DFT results

[r2SCAN0] pyrite-type RhSe2 [Pa-3]: net magnetic moment μ = 0.33 μB per atom
[HSEsol] lutetium [P63/mmc]: net magnetic moment μ = 0.62 μB per atom
[DFT-LDA] cubic chromium mononitride (remark: in its own antiferromagnetic order): net magnetic moment μ = 0.00 μB per atom
[vdW-DF2] InGdBa2Se5 [Cmc21] (remark: in its own antiferromagnetic order): net magnetic moment μ = 0.00 μB per atom
[GGA-PBE] FeB-type lanthanum monosilicide [Pnma]: net magnetic moment μ = 0.00 μB per atom
[PBE0] manganese germanium diphosphide [I-42d] (remark: in its own antiferromagnetic order): net magnetic moment μ = 0.00 μB per atom
[r2SCAN+rVV10] L12 Ni3Fe: net magnetic moment μ = 1.32 μB per atom [measured: saturation moment per atom = 1.183 μB (magnetic induction)]
[GGA-PBEsol] hexagonal InSc3 [P63/mmc]: net magnetic moment μ = 0.34 μB per atom [measured: saturation moment per atom = 0.0338 μB]
[r2SCAN meta-GGA] Mn3Sn [P63/mmc]: net magnetic moment μ = 0.98 μB per atom
[MS2] BaMn2As2 [I4/mmm] (remark: in its own antiferromagnetic order): net magnetic moment μ = 0.00 μB per atom
[r2SCAN+D4] In5CoCe [P4/mmm] (remark: in its own antiferromagnetic order): net magnetic moment μ = 0.00 μB per atom
[optB88-vdW] CrB [Cmcm]: net magnetic moment μ = 0.00 μB per atom